Calculated properties

| formula | symmetry | system | theory | remark | result | expt. |
|---|---|---|---|---|---|---|
| Co3 Cu1 N1 | #221 | - | LDA | - | N(E) within ~0.2 eV of EF 1.456 states/eV per atom; spin polarization around the Fermi energy -57.00 %; highest spin moment of any atom 1.203 μ_B | - |
| ordered Ga1.5Al0.5AsBi | #25 | - | optB88-vdW | - | atomic volume 28.3 Å³ per atom | - |
| Bi1 Na1 S2 | #160 | - | TASK | - | direction-averaged hole mass mh (harmonic mean) 0.996 m₀ | - |
| Rh7 V1 | #225 | - | SCAN | - | N(E) within ~0.2 eV of EF 0.888 states/eV per atom | - |
| Hf2SiO | P63/mmc | +1.5% biaxial strain in the (0001) plane | PBEsol | - | strain-induced change in total energy 3.975 meV per atom; average in-plane stress (σxx + σyy)/2 (tensile > 0) 2.720 GPa | - |
| Ba1 N2 Si1 | #122 | (110) biaxial strain, ε = +0.8% | SCAN | - | strain-induced change in total energy 0.775 meV per atom; average in-plane stress (σxx + σyy)/2 (tensile > 0) 1.183 GPa | - |
| Au1 Cl1 Cs2 | #166 | - | WC | - | conduction-band effective mass 0.46 m₀ | - |
| Mg1 Rh2 Ta1 | #225 | - | CHGNet 0.3.0 (machine-learned potential) | - | lowest Γ-point phonon frequency excluding acoustic modes (imaginary reported as negative) 82.61 cm⁻¹ | - |
| shcherbinaite (V2O5) | - | (100) biaxial strain, ε = -1.5% | PBEsol | - | lowest Γ-point phonon frequency excluding acoustic modes (imaginary reported as negative) 58.91 cm⁻¹; mean electronic dielectric constant ε∞ 5.593; mean long-wavelength refractive index 2.365 | unstrained V2O5 (Pmmn): electronic permittivity 4, refractive index 2.42 |
| Cd2 La2 N1 Sb2 | #139 | - | PBEsol | - | stiffness matrix element C33 126.2 GPa; stiffness matrix element C44 20.83 GPa; Voigt-Reuss-Hill Poisson ratio ν_VRH 0.288; polycrystalline longitudinal elastic wave velocity vl 3.731 km/s; aggregate shear-wave velocity VS 2.037 km/s; ΘD (elastic) 231.5 K | - |
| Br1 F1 Ge1 | #31 | - | HSE06 | - | calculated smallest valence-to-conduction band gap at the same k-point 4.136 eV | - |
| Cl2 Li1 Tl1 | #63 | - | WC | - | conduction-band effective mass 0.56 m₀ | - |
| Ca2 In1 Sn1 | #123 | - | PBEsol | doubtful | mean magnitude of the group velocity on the Fermi surface 6.634 10⁵ m/s | - |
| rutile-type IrO2 | - | ε = +2% along [110], all other strain components zero | PBEsol | - | N(E) within ~0.2 eV of EF 0.491 states/eV per atom; unscreened plasma energy averaged over polarisation directions 3.806 eV; directionally averaged resistivity–mean free path product 12.33 10⁻¹⁶ Ω m²; strain-induced change in total energy 6.692 meV per atom; tension-positive uniaxial stress 9.863 GPa | - |
| Cu1 In1 Mg1 S4 Zn1 | #82 | +4.5% [001]/[110] shear strain | revPBE0 | - | calculated electronic band gap 2.93 eV | - |
| Hg1 Mg1 Pb1 Sn1 Te4 | #10 | - | r2SCAN | - | atomic volume 30.6 Å³ per atom | - |
| ζ′-Au5Sn | - | - | HSE12 | - | lowest Γ-point phonon frequency excluding acoustic modes (imaginary reported as negative) 39.54 cm⁻¹ | - |
| F6 Hg1 Ni1 | #148 | - | PET-OMat-S (machine-learned potential) | without LO-TO splitting | highest Γ-point phonon frequency 571 cm⁻¹ | - |
| CdZn3S3Se | R3m | +3% shear strain between [0001] and [11-20] | Stillinger-Weber (force field) | - | strain-induced change in total energy 1.957 meV per atom; shear stress 0.958 GPa | - |
| Ag3 Al1 Sn2 Sr6 | #5 | +1% [001] uniaxial strain | PBEsol | - | N(E) within ~0.4 eV of EF 0.719 states/eV per atom; strain-induced change in total energy 0.446 meV per atom; tension-positive uniaxial stress 0.354 GPa | - |
| Bi1 F2 Se2 Y1 | #6 | - | DD-RSH-CAM | - | calculated electronic band gap 2.88 eV | - |
| Hf1 Pt7 | #225 | - | PBEsol | - | B0 269 GPa | - |
| hcp Al | P63/mmc | - | PBEsol | - | atomic volume 16.3 Å³ per atom | Al (Fm-3m): volume 16.60 Å³/atom (diffraction) |
| Mg1 P2 Sn1 | #122 | - | r2SCAN | - | a 5.900 Å; unit-cell edge length c 11.50 Å; density 3.401 g/cm³; mean distance to the closest neighbouring atom 2.527 Å; shortest Mg nearest-neighbour distance 2.546 Å; distance from magnesium to the furthest atom in its first coordination sphere 2.546 Å | - |